Task: estimate the GGA-PBE result for Cr3B2Ge (P63/mmc).
Answer: largest spin moment on one atom 0.590 μB

As measured, MgO (Fm-3m) has a transverse speed of sound of 5.968 km/s (polycrystal, 99.95% dense, 295 K, ultrasonic interferometry) and a Debye temperature of 946 K (limit as T approaches 0 K). As measured, MgO (rock salt, Fm-3m) has a Poisson's ratio of 0.18 (293 K) and a longitudinal speed of sound of 9.699 km/s (298 K, Hill average from single-crystal constants, ultrasonic pulse).
Task: estimate the PET-OMAD-S (machine-learned potential) result for wurtzite magnesium monoxide.
Answer: elastic constant C44 58.50 GPa, Poisson's ratio (Hill average) 0.339, longitudinal speed of sound in a polycrystal 7.778 km/s, transverse speed of sound in a polycrystal 3.840 km/s and elastic Debye temperature 562.1 K

Task: estimate the GGA-PBEsol result for Hf2ZrNbSi4 (Pmm2, No. 25).
Answer: volume 16.9 Å³ per atom

Task: estimate the PET-OMAD-S (machine-learned potential) result for Li2PbPAs (P4mm, No. 99).
Answer: bulk modulus 42 GPa